First-principles data

With PBE, we obtain for lanthanum copper oxyselenide (P4/nmm) a lattice constant a of 4.075 Å and a c of 8.848 Å. In experiments on it, a = 4.067, c = 8.801 Å.